First-principles data

r²SCAN gives NaCl-type ScSb an E_f of -1.12 eV/atom. In the lab, it shows a formation enthalpy of -224 kJ/mol (298 K, direct synthesis calorimetry).
r²SCAN+rVV10 predicts that La2FeS4 (Fd-3m) has a largest local moment of 3.42 μB, a saturation magnetic polarisation Js of 0.00 T and an energy change from FM to the most stable non-FM ordering of -6 meV per magnetic atom.
r²SCAN gives Sr2ZnSiS5 (P21, monoclinic) an E_f of -1.58 eV/atom.
HSE predicts that K3AsSe2S2 (Pnma, orthorhombic) has a theoretical minimum vertical gap between the valence and conduction bands of 2.74 eV, a density ρ of 2.78 g/cm³ and an energy above the convex hull of competing phases of -3 meV per atom.